[r2SCAN] VO2 [Imma]: mass per unit volume = 4.20 g/cm^3, E_coh = 6.05 eV per atom, DOS(E_F) = 0.226 per eV per atom; vs experiment: VO2 (P21/c): density 4.654 g/cm³, cohesive energy 5.96 eV per atom (heats of formation)
[r2SCAN] Al5C3N [#194]: theoretical electronic band gap = 1.84 eV; vs experiment: Al5C3N (alloy, P63/mmc): band gap 2.2 eV
[rev-vdW-DF2] HgTl2S2 [#64]: formation energy = -0.23 eV per atom
[r2SCAN] GdBaAgTe3 [#63]: volume = 33.2 A^3/atom
[r2SCAN] K3SbO4 [#13]: reaction energy for loss of solid K2O = 1.50 eV per formula unit
[PBE] Cs2CrO4 [P-3m1]: net magnetization = 0.00 μB per atom
[r²SCAN+rVV10] MnBaSiTe4 [#82]: B_0 = 25 GPa
[r²SCAN+rVV10] HgO [P63/mmc]: theoretical electronic band gap = 0.00 eV; vs experiment: HgO (Pnma): band gap 2.19 eV (photoconductivity)
[HSE06] BeO [Fm-3m]: theoretical minimum direct band gap = 10.83 eV, mass per unit volume = 3.54 g/cm^3; vs experiment: BeO (P63mc): band gap 10.6 eV, density 3.01 g/cm³ (theoretical density)
[r2SCAN] Sr2ZnWO6 [I4/m]: formation energy = -2.71 eV per atom
[r2SCAN] LiMn2O4 [I41/amd]: volume = 10.0 A^3/atom; vs experiment: LiMn2O4 (Fd-3m): volume 10.01 Å³/atom (diffraction)
[r²SCAN+rVV10] AsIO6 [#148]: volume = 10.2 A^3/atom
[r²SCANh] NiRbO2 [#33]: theoretical minimum direct band gap = 2.51 eV, mass per unit volume = 4.55 g/cm^3
[r2SCAN] CrAl2FeO6 [#146]: mass per unit volume = 4.67 g/cm^3, formation energy ΔE_cp relative to the most competing phases = 37 meV per atom, E_coh = 5.89 eV per atom
[PBE] Li3OI [#194]: formation energy = -1.52 eV per atom
[r²SCAN+U] Li4Fe5P6O24 [#2] (remark: the magnetic order is undecided): largest atomic magnetic moment = 4.04 Bohr magnetons, magnetisation μ_0M = 0.10 T, energy gain of the FM state over the most stable alternative spin configuration = -13 meV per magnetic atom